{"compound": "Rb2NaFeBr6", "space_group": "Fm-3m, #225", "method": "M06-SX", "remark": "not the ground state", "V/N [Å³ per atom]": 31}
{"compound": "β-gallium monoselenide", "space_group": "P6_3/mmc, #194", "lab value": "GaSe (phase not stated): refractive index 3 (at 514 nm, coarsely rounded value)", "method": "TASK", "strong-absorption onset (α = 10 μm⁻¹) [eV]": 3.856, "reflectance R at λ = 589 nm [%]": 19.91, "RI at 589 nm": 2.612, "optical constant k at λ = 589 nm": 0.000, "RI at 193 nm": 1.834, "optical constant k at λ = 193 nm": 1.865}
{"compound": "Na2Li2SrP2", "space_group": "R-3m, #166", "method": "MACE-MPA-0 (machine-learned potential)", "V/N [Å³ per atom]": 21}
{"compound": "Sr2Zn3Ga4Sn", "space_group": "P-4m2, #115", "method": "PET-MAD-S 1.6 (machine-learned potential)", "lowest zone-center optical phonon frequency (negative if imaginary) [cm-1]": 22.57}
{"compound": "1T-Nb2CS2", "lab value": "volume 15.82 Å³/atom (diffraction)", "method": "r2SCAN+D3(BJ)", "V/N [Å³ per atom]": 16}
{"compound": "B2 rhodium aluminide", "system": "+1.5% isotropic strain within the (001) plane", "method": "PBEsol", "DOS near E_F (about ±0.2 eV) [states/eV per atom]": 0.370, "⟨v_F⟩ [10⁵ m/s]": 4.727, "strain energy [meV/atom]": 6.292, "mean in-plane stress (negative in compression) [GPa]": 5.161}
{"compound": "Zn3Ga2Se6", "space_group": "R3, #146", "system": "+2% isotropic strain within the (10-10) plane", "method": "HSEsol", "theoretical minimum vertical band gap [eV]": 2.020}
{"compound": "Ag2Cr2SnS6", "space_group": "C2/m", "system": "C2/m order with 33% unlike pairs", "method": "PBEsol", "remark": "doubtful: the cells may differ in a second way, such as a distortion that only some of them made, so their differences needn't come from the stated change", "ΔE_f [eV per atom]": -0.4}
{"compound": "CF4", "space_group": "C2/c", "system": "at 8 GPa", "method": "HSE06+D3", "theoretical bandgap energy [eV]": 13.0}
{"compound": "NbSnSSe3", "space_group": "Cm, #8", "method": "r2SCAN+rVV10", "mean bond length between the Nb site and its 6 nearest neighbours [Å]": 2.595}
{"compound": "Al13C2", "space_group": "R-3m", "method": "BLYP", "DOS near E_F (about ±0.4 eV) [states/eV per atom]": 0.358}
{"compound": "NbW3S7Se", "space_group": "P3m1, #156", "method": "r2SCAN+rVV10", "DOS near E_F (about ±0.4 eV) [states/eV per atom]": 0.200}
{"compound": "Cu8Sn", "space_group": "I4/mmm, #139", "method": "PBEsol", "ΔE_f [eV per atom]": 0.0}
{"compound": "Ba4ZnAg2Al", "space_group": "C2, #5", "method": "r²SCAN", "density [g cm⁻³]": 4.889, "average nearest-neighbour interatomic distance [Å]": 3.053, "unit-cell parameter a [Å]": 9.635, "b [Å]": 23.71, "c-axis lattice parameter [Å]": 7.010, "conventional unit cell angle β [degrees]": 133.3}
{"compound": "B5AlN4P2", "space_group": "R3", "method": "LDA", "theoretical bandgap energy [eV]": 2.3}
{"compound": "hafnium molybdate", "space_group": "P-3m1, #164", "method": "MVS", "electron effective mass [m0]": 0.91}